Q: What does GFN1-xTB (tight binding) give for GaAl3SbAs3 (P3m1, trigonal)?
A: The volume is 23.2 Å³ per atom.

Q: What does MACE-MPA-0 (machine-learned potential) give for VWMn4 (P-3m1)?
A: The volume is 12.2 Å³ per atom.

Task: estimate the rev-vdW-DF2 result for In5Ga3Se7S (P3m1, trigonal) (+2.4% biaxial strain parallel to (0001)).
Answer: volume 28.5 Å³ per atom

Q: What does rVV10 give for C4H24Cl2N8NiO8Se4 (P-1)?
A: The volume is 10.4 Å³ per atom.

Q: What does r2SCAN+D3(BJ) give for γ-InSe (R3m)?
A: The volume is 29.6 Å³ per atom.

Task: estimate the PET-OMAD-S (machine-learned potential) result for SrCa3Au4 intermetallic (P3m1, trigonal).
Answer: volume 28.8 Å³ per atom

Task: estimate the PET-OMat-S (machine-learned potential) result for LaMn7O12 (Im-3) (at 4 GPa).
Answer: volume 10.6 Å³ per atom

Task: estimate the r2SCAN+rVV10 result for SnClI (Pnma, orthorhombic).
Answer: volume 31.6 Å³ per atom

Q: What does LAK give for delta-AuSn (P63/mmc) (+2% biaxial strain in the (0001) plane)?
A: The volume is 25.8 Å³ per atom.
Experimentally, unstrained AuSn (P63/mmc) has a volume of 22.35 Å³/atom (diffraction).

Q: What does r2SCAN+rVV10 give for SnPbSeTe (P4/nmm, tetragonal) (+0.75% biaxial strain parallel to (001))?
A: The volume is 30.9 Å³ per atom.

Task: estimate the MACE-MPA-0 (machine-learned potential) result for NdGaO3 (Pnma).
Answer: volume 12.0 Å³ per atom
Measurements on it find a volume of 11.44 Å³/atom (diffraction).

Q: What does PET-OMAD-S (machine-learned potential) give for PbZrO3 (lead zirconium oxide) (P21/m, monoclinic)?
A: The volume is 13.7 Å³ per atom.
Experiment gives PbZrO3 (Pbam) a volume of 14.27 Å³/atom (100 K, diffraction).

Task: estimate the DFT-PBEsol result for Pr2O2S (praseodymium oxysulphide) (P-3m1, trigonal) (+1.5% biaxial strain parallel to (11-20)).
Answer: volume 17.8 Å³ per atom

Task: estimate the PET-OMat-S+D3(BJ) (machine-learned potential) result for CBrN (Pmmn) (-1.6% biaxial strain in the (010) plane).
Answer: volume 21.8 Å³ per atom

Q: What does rev-vdW-DF2 give for SnBr2I2 (C2/c, monoclinic) (P = 1.5 GPa)?
A: The volume is 35.5 Å³ per atom.

Q: What does DFT-r2SCAN give for CaCdCu4O6 (calcium cadmium copper oxide) (Pmm2, orthorhombic)?
A: The volume is 12.0 Å³ per atom.

Task: estimate the r2SCAN+rVV10 result for Hf3SSe2Te3 (P3m1) (+1.6% biaxial strain in the (0001) plane).
Answer: volume 28.0 Å³ per atom

Task: estimate the DFT-r2SCAN result for MgPd2Si2 (magnesium palladium silicide) (Cmcm, orthorhombic).
Answer: volume 16.3 Å³ per atom

Q: What does DFT-PBEsol give for Cd5MgSSe5 (P3m1)?
A: The volume is 27.3 Å³ per atom.

Task: estimate the DFT-r2SCAN result for Ti2Cu7 intermetallic (Fmmm, orthorhombic).
Answer: volume 12.6 Å³ per atom

Q: What does DFT-r2SCAN give for stannite-type Cu2HgSnSe4 (-2% biaxial strain parallel to (001))?
A: The volume is 24.4 Å³ per atom.
Experimentally, unstrained Cu2HgSnSe4 (I-42m) has a volume of 24.25 Å³/atom (diffraction).

Q: What does optB88-vdW give for InF3 (indium(III) fluoride) (R-3c, rhombohedral) (-1.5% biaxial strain parallel to (0001))?
A: The volume is 14.2 Å³ per atom.
Measurements on unstrained InF3 (R-3c) find a volume of 15.19 Å³/atom (diffraction).

Task: estimate the DFT-r2SCAN result for L10 CoPt (P4/mmm) (+1% uniaxial strain along [001]).
Answer: volume 13.4 Å³ per atom
Measurements on unstrained CoPt (P4/mmm) find a volume of 13.34 Å³/atom (diffraction).

Task: estimate the DFT-PBEsol result for SmYCo intermetallic (Immm, orthorhombic) (+1% biaxial strain parallel to (100)) (remark: doubtful).
Answer: volume 24.7 Å³ per atom